Benchmark for NpCl4 (I41/amd)

### Volume
| source | value | notes |
|---|---|---|
| experiment | 25.38 Å³/atom | diffraction |
| r2SCAN | 26.66 Å³/atom | calculated |
| r2SCAN+U | 26.38 Å³/atom | calculated |
| r2SCAN+rVV10 | 25.57 Å³/atom | calculated |
| SevenNet-0 (machine-learned potential) | 26.71 Å³/atom | calculated |
| PBEsol | 25.15 Å³/atom | calculated |

### Density
| source | value | notes |
|---|---|---|
| experiment | 4.95 g/cm³ | - |
| experiment | 4.96 g/cm³ | 298 K |
| experiment | 4.92 g/cm³ | - |
| PBEsol | 5.003 g/cm³ | calculated |
| r2SCAN+U | 4.77 g/cm³ | calculated |
| r2SCAN | 4.78 g/cm³ | calculated |
| r2SCAN+rVV10 | 4.92 g/cm³ | calculated |